DFT results

Within HSEsol+SOC, Sn₂ReTiS₈ (C2/m) is found to have a density of states within about 0.4 eV of the Fermi level of 0.286 states/eV per atom.
Within r²SCAN, Ir₂ZrCa (P4/mmm) (biaxially strained by -4.5% in the (001) plane) is found to have a lattice constant a of 3.095 Å, a lattice constant c of 7.479 Å, a density of 11.96 g/cm³, a mean distance to the nearest neighbour of 2.812 Å, a shortest distance from Ca to its first shell of neighbours of 3.025 Å and a longest distance from Ca to its first shell of neighbours of 3.739 Å.
Within PET-OMAD-S (machine-learned potential), ordered Cs₀.₅Rb₀.₅MgAs (P4mm) is found to have a volume of 29 Å³ per atom.
Within MACE-MPA-0 (machine-learned potential), GaFe (Cmcm) (remark: not the ground state; doubtful: it relaxed to a cell whose proportions differ from the given one's by over 8%) is found to have a volume of 13 Å³ per atom. When GaFe (R-3m) is measured, the volume is 13.33 Å³/atom (diffraction).